Rh₂Si (Pnma, no. 62) was studied in DFT (r2SCAN), where its unit-cell parameter a equals 5.4601 angstrom, its unit cell dimension b equals 3.9227 angstrom and its lattice parameter c equals 7.3621 angstrom. In the lab, it shows a = 5.41, b = 3.93, c = 7.38 Å (X-ray diffraction, on the paper's own axes). wurtzite AlN with Lu on 16.7% of the cation sites (stress-free, one quasi-random Al40Lu8N48 cell) was studied in DFT-PBEsol (remark: not checked against measurements), where its a lattice parameter equals 3.214 angstrom and its lattice constant c equals 5.049 angstrom. Within DFT (r2SCAN), La2TeI2 (R-3m) (remark: without dispersion, so weakly bound layers or chains may lie too far apart) is found to have a unit-cell parameter a referred to hexagonal axes of 4.559 angstrom and a c_hex of 33.669 angstrom. ZB GaN containing 4.17% calcium and 4.17% titanium (cation basis) (0 GPa, Ga₄₄Ca₂Ti₂N₄₈ quasirandom supercell, single configuration) was studied in DFT-PBEsol (remark: not checked against measurements), where its a lattice parameter equals 4.531 angstrom. wurtzite-type AlN with iron substituted on 4.17% of the cation sites (0 GPa, Al₄₆Fe₂N₄₈ quasirandom supercell, single configuration) was studied in DFT (LDA) (remark: not checked against measurements), where its a lattice parameter equals 3.092 angstrom and its lattice constant c equals 4.951 angstrom. Within DFT-PBEsol, ZB AlN containing 25% calcium and 12.5% tantalum (cation basis) (0 GPa, Al₃₀Ca₁₂Ta₆N₄₈ quasirandom supercell, single configuration) (remark: not checked against measurements) is found to have an a lattice parameter of 4.625 angstrom. wurtzite GaN with Ca on 4.17% of the cation sites and Nb on 2.08% of the cation sites (stress-free, one quasi-random Ga45Ca2NbN48 cell) was studied in DFT-PBEsol (remark: not checked against measurements), where its a lattice parameter equals 3.213 angstrom and its lattice constant c equals 5.212 angstrom. Sr₂ZrO₄ (Ruddlesden-Popper) (fully relaxed, space group P42/ncm, axes of the ideal Ruddlesden-Popper cell with a ≤ b) was studied in DFT (LDA) (remark: this method missed its lab check), where its unit cell parameter a equals 4.106 angstrom, its unit-cell dimension b equals 4.106 angstrom, its lattice parameter c equals 12.280 angstrom and its volume per formula unit equals 103.51 Å³. Pca2₁ Hf₀.₅Zr₀.₅O₂ with 12.5% Ga on cation sites, compensated by vacancies on 3.12% of O sites ((111) film, 0% epitaxial strain, one Hf₁₄Zr₁₄Ga₄O₆₂ SQS supercell) was studied in r²SCAN+rVV10 (remark: not checked against measurements), where its a lattice parameter equals 5.245 angstrom, its cell length b equals 5.003 angstrom and its lattice constant c equals 5.083 angstrom. rock salt Al0.75Sc0.25N with La on 8.33% of the cation sites (stress-free, one quasi-random Al32Sc12La4N48 cell) was studied in DFT (LDA) (remark: not checked against measurements), where its a lattice parameter equals 4.285 angstrom. Within r²SCAN+rVV10, wz-GaN:Mg,Nb with 4.17% Mg and 2.08% Nb as percentages of all cation sites (0 GPa, Ga₄₅Mg₂NbN₄₈ quasirandom supercell, single configuration) (remark: not checked against measurements) is found to have an a lattice parameter of 3.191 angstrom and a lattice constant c of 5.183 angstrom. Within DFT (r2SCAN), Zr₂Cd (I4/mmm, no. 139) is found to have a unit-cell parameter a of 3.095 angstrom and a lattice parameter c of 13.945 angstrom. the perovskite phase of RbTaO₃ (stress-free, space group Amm2, pseudocubic axes a ≤ b ≤ c) was studied in DFT-PBEsol (remark: its symmetry isn't settled; one mode may be slightly unstable), where its unit cell parameter a equals 4.019 angstrom, its unit-cell dimension b equals 4.036 angstrom, its lattice parameter c equals 4.038 angstrom and its volume per formula unit equals 65.49 Å³. La₇Rh₃ (P6₃mc, no. 186) was studied in DFT (r2SCAN), where its unit-cell parameter a equals 10.104 angstrom and its lattice parameter c equals 6.659 angstrom. Measurements on it find a = 10.145, c = 6.434 Å (D10_2 type, X-ray diffraction). HfO₂:Ce in the polar orthorhombic phase at 12.5% cation substitution, the dopants filling adjacent (100) cation planes in turn (variable-cell relaxation to zero stress, Hf₂₈Ce₄O₆₄ supercell) was studied in DFT (LDA), where its a lattice parameter equals 5.223 angstrom, its cell length b equals 5.034 angstrom and its lattice constant c equals 5.047 angstrom. Within r²SCAN+rVV10, Pca2₁ HfO₂ with 6.25% Gd on cation sites, compensated by vacancies on 1.56% of O sites ((111) film, +1% epitaxial strain, one Hf₃₀Gd₂O₆₃ SQS supercell) (remark: not checked against measurements) is found to have an a lattice parameter of 5.269 angstrom, a cell length b of 5.059 angstrom and a lattice constant c of 5.096 angstrom. Within r²SCAN+rVV10, Si-doped rocksalt Al₀.₇₅Sc₀.₂₅N with Si on 18.8% of cation sites and charge-compensating cation vacancies on 6.25% (0 GPa, Al₂₄Sc₁₂Si₉N₄₈ quasirandom supercell, single configuration) (remark: not checked against measurements) is found to have an a lattice parameter of 4.160 angstrom. Within DFT (LDA), polar orthorhombic (Pca21) HfO2 with Ca on 3.12% of the cation sites and compensating vacancies on 1.56% of the O sites ((111) film at +2% biaxial strain, one quasi-random Hf31CaO63 cell) (remark: not checked against measurements) is found to have an a lattice parameter of 5.227 angstrom, a cell length b of 5.024 angstrom and a lattice constant c of 5.047 angstrom. Within DFT (LDA), Hf-doped wurtzite ZnO with Hf on 4.17% of cation sites and charge-compensating vacancies on 4.17% of cation sites (0 GPa, Zn₄₄Hf₂O₄₈ quasirandom supercell, single configuration) (remark: not checked against measurements) is found to have an a lattice parameter of 3.208 angstrom and a lattice constant c of 5.094 angstrom. Ca₂MgPd₂ (Immm, no. 71) was studied in DFT (r2SCAN), where its unit-cell parameter a equals 4.3127 angstrom, its unit cell dimension b equals 5.9054 angstrom and its lattice parameter c equals 8.886 angstrom. Within r²SCAN+rVV10, layered hexagonal (held flat) Al0.67Sc0.33N with Zn on 12.5% of the cation sites and compensating vacancies on 4.17% of the N sites (stress-free, one quasi-random Al26Sc16Zn6N46 cell) (remark: not checked against measurements) is found to have an a lattice parameter of 3.464 angstrom and a lattice constant c of 4.293 angstrom. polar orthorhombic (Pca21) HfO₂ with 6.25% Si on the cation sites, the dopants filling adjacent cation planes in turn, normal to the b axis (variable-cell relaxation to zero stress, Hf₃₀Si₂O₆₄ supercell) was studied in DFT-PBEsol (remark: not checked against measurements), where its a lattice parameter equals 5.250 angstrom, its cell length b equals 4.993 angstrom and its lattice constant c equals 5.025 angstrom. wurtzite-type GaN with boron substituted on 8.33% of the cation sites ((0001) film, -2% epitaxial strain, one Ga₄₄B₄N₄₈ SQS supercell) was studied in DFT (LDA) (remark: not checked against measurements), where its a lattice parameter equals 3.039 angstrom and its lattice constant c equals 5.109 angstrom. wurtzite AlN with In on 25% of the cation sites, with the dopants filling whole columns along c (stress-free, Al36In12N48 cell) was studied in hybrid DFT (HSE06) (remark: not checked against measurements), where its a lattice parameter equals 3.209 angstrom and its lattice constant c equals 5.150 angstrom. Within r²SCAN+rVV10, Ga,F-codoped polar orthorhombic Hf₀.₅Zr₀.₅O₂ (Pca2₁) with Ga on 3.12% of cation sites and F on 1.56% of anion sites (0 GPa, Zr₁₆Hf₁₅GaO₆₃F quasirandom supercell, single configuration) (remark: not checked against measurements) is found to have an a lattice parameter of 5.254 angstrom, a cell length b of 5.035 angstrom and a lattice constant c of 5.061 angstrom. Ce-doped polar orthorhombic (Pca2_1) ZrO₂ with Ce on 6.25% of cation sites, the dopants filling adjacent cation planes normal to the polar phase's c axis in turn (variable-cell relaxation to zero stress, Zr₃₀Ce₂O₆₄ supercell) was studied in DFT (LDA), where its a lattice parameter equals 5.229 angstrom, its cell length b equals 5.045 angstrom and its lattice constant c equals 5.058 angstrom. Within DFT (LDA), wurtzite-type AlN with lanthanum substituted on 4.17% of the cation sites (0 GPa, Al₄₆La₂N₄₈ quasirandom supercell, single configuration) (remark: not checked against measurements) is found to have an a lattice parameter of 3.122 angstrom and a lattice constant c of 4.998 angstrom. the perovskite phase of SrTiO₃ (biaxially strained (110) film, ε = -0.5%, space group P1, pseudo-cubic frame with a ≤ b) was studied in DFT-PBEsol (remark: not checked against measurements; its symmetry isn't settled), where its unit cell parameter a equals 3.890 angstrom, its unit-cell dimension b equals 3.892 angstrom, its lattice parameter c equals 3.873 angstrom, its volume per formula unit equals 58.64 Å³, its mean metal–anion–metal bridging angle between octahedra equals 170.5 ° and its largest departure of a unit-cell angle from 90° equals 0.5 °. Within r²SCAN+rVV10, layered hexagonal (held flat) Al0.75Sc0.25N with La on 8.33% of the cation sites (clamped to the wurtzite phase's (0001) plane at 0% biaxial strain, one quasi-random Al32Sc12La4N48 cell) (remark: not checked against measurements) is found to have an a lattice parameter of 3.292 angstrom and a lattice constant c of 4.701 angstrom. polar orthorhombic (Pca21) HfO2 with Er on 6.25% of the cation sites and compensating vacancies on 1.56% of the O sites (stress-free, one quasi-random Hf30Er2O63 cell) was studied in DFT (LDA) (remark: not checked against measurements), where its a lattice parameter equals 5.193 angstrom, its cell length b equals 4.991 angstrom and its lattice constant c equals 5.024 angstrom. wz-AlN:Ca,Zr with 16.7% Ca and 16.7% Zr as percentages of all cation sites (0 GPa, Al₃₂Ca₈Zr₈N₄₈ quasirandom supercell, single configuration) was studied in DFT-PBEsol (remark: not checked against measurements), where its a lattice parameter equals 3.310 angstrom and its lattice constant c equals 5.137 angstrom. Within r²SCAN+rVV10, rock salt GaN with Zn on 25% of the cation sites and Zr on 25% of the cation sites (stress-free, one quasi-random Ga24Zn12Zr12N48 cell) (remark: not checked against measurements) is found to have an a lattice parameter of 4.368 angstrom.